## indium copper oxide (InCu3O2) in No. 166
DFT (PBE) results
DOS near EF (about ±0.2 eV): 0.083 states/eV per atom

## B2 CoAl in No. 221, in the CoFe lattice
revPBE results
DOS near EF (about ±0.2 eV): 0.383 states/eV per atom
max. atomic spin moment ms: 0.000 μB

## 3R-NbSe2 in No. 160
r2SCAN+rVV10 results
DOS near EF (about ±0.2 eV): 0.882 states/eV per atom
⟨vF⟩: 2.409 10⁵ m/s

## TiWZn6 in P4/mmm, +3% biaxial strain in the (001) plane
vdW-DF2 results
DOS near EF (about ±0.2 eV): 0.446 states/eV per atom
strain energy: 11.60 meV atom⁻¹
mean in-plane stress (negative in compression): 4.599 GPa

## titanium molybdenum nitride (TiMoN2) in No. 123
revTPSS results
DOS near EF (about ±0.2 eV): 0.580 states/eV per atom
⟨vF⟩: 5.272 10⁵ m/s

## CsCl-type FeAl
DFT (r2SCAN) results
DOS near EF (about ±0.2 eV): 1.030 states/eV per atom
⟨vF⟩: 3.195 10⁵ m/s
spin polarization P close to the Fermi level: -81.60 %
max. atomic spin moment ms: 0.865 μB
measured: ordered moment = 0 μB (for Fe)

## palladium cobalt silicide (PdCo3Si4) in No. 6
DFT (PBE) results
DOS near EF (about ±0.2 eV): 0.353 states/eV per atom

## NiAgCu2 in I-4m2, -1.2% uniaxial strain along [110]
DFT (r2SCAN) results
DOS near EF (about ±0.2 eV): 0.448 states/eV per atom
⟨vF⟩: 6.132 10⁵ m/s
strain energy: 0.874 meV atom⁻¹
σ_uniaxial (tensile > 0): -1.770 GPa

## Pt3NiGeSi3 in No. 6, uniaxial strain ε = +3% along [001]
DFT (r2SCAN) results
DOS near EF (about ±0.2 eV): 0.298 states/eV per atom
strain energy: 7.476 meV atom⁻¹
σ_uniaxial (tensile > 0): 5.206 GPa

## AuGaOTe in No. 160, at a pressure of 2 GPa
DFT-LDA results
DOS near EF (about ±0.2 eV): 0.275 states/eV per atom

## Pt2Pd2GeSi3 in No. 6
SCAN results
DOS near EF (about ±0.2 eV): 0.248 states/eV per atom

## Rb2TeBrF6 in No. 225
DFT (PBEsol) results
DOS near EF (about ±0.2 eV): 0.389 states/eV per atom

## titanium niobium oxide (TiNbO4) in No. 119, under biaxial strain of +2.4% in the (001) plane
DFT (PBEsol) results
DOS near EF (about ±0.2 eV): 0.628 states/eV per atom
strain energy: 12.38 meV atom⁻¹
mean in-plane stress (negative in compression): 7.295 GPa

## RhCo2 in P-3m1
PBE+rVV10L results
DOS near EF (about ±0.2 eV): 1.049 states/eV per atom
spin polarization P close to the Fermi level: -8.45 %
max. atomic spin moment ms: 1.672 μB

## NiAs-type PtPb
WC results
DOS near EF (about ±0.2 eV): 0.487 states/eV per atom
⟨vF⟩: 7.935 10⁵ m/s

## Tl2SbBi in No. 123, uniaxial strain ε = +2% along [001]
DFT (r2SCAN) results
DOS near EF (about ±0.2 eV): 0.494 states/eV per atom
⟨vF⟩: 6.772 10⁵ m/s

## Ag-Cu-Sn compound AgCu5Sn2 in No. 6
RPBE results
DOS near EF (about ±0.2 eV): 0.258 states/eV per atom

## barium titanium tantalum oxide (Ba2TiTaO6) in No. 123
DFT (PBE) results
DOS near EF (about ±0.2 eV): 0.244 states/eV per atom
spin polarization P close to the Fermi level: 5.05 %
shear modulus (VRH average): 101.9 GPa
isotropic Young's modulus in the Voigt–Reuss–Hill (VRH) scheme: 253.3 GPa
stiffness matrix element C11: 320.3 GPa
stiffness matrix element C12: 95.79 GPa

## CoNi3SiGe3 in No. 6
DFT-LDA results
DOS near EF (about ±0.2 eV): 0.308 states/eV per atom

## NaInB2C2 in No. 164, at a pressure of 6 GPa
DFT (PBE) results
DOS near EF (about ±0.2 eV): 0.204 states/eV per atom

## tungsten vanadium carbide (WVC2) in No. 25
DFT-LDA results
DOS near EF (about ±0.2 eV): 0.716 states/eV per atom
⟨vF⟩: 3.066 10⁵ m/s

## Cs2LiAsI6 in No. 123, +3% (001) biaxial strain, out-of-plane dimension fixed
DFT (PBE) results
DOS near EF (about ±0.2 eV): 0.388 states/eV per atom
strain energy: 8.870 meV atom⁻¹
mean in-plane stress (negative in compression): 0.978 GPa

## Ta-Fe compound TaFe2 in No. 227
DFT (r2SCAN) results
DOS near EF (about ±0.2 eV): 1.017 states/eV per atom
spin polarization P close to the Fermi level: 24.14 %
max. atomic spin moment ms: 2.163 μB

## EuSrO2 in P4/mmm
DFT (r2SCAN) results
DOS near EF (about ±0.2 eV): 0.294 states/eV per atom
⟨vF⟩: 1.184 10⁵ m/s
spin polarization P close to the Fermi level: 90.22 %
max. atomic spin moment ms: 6.684 μB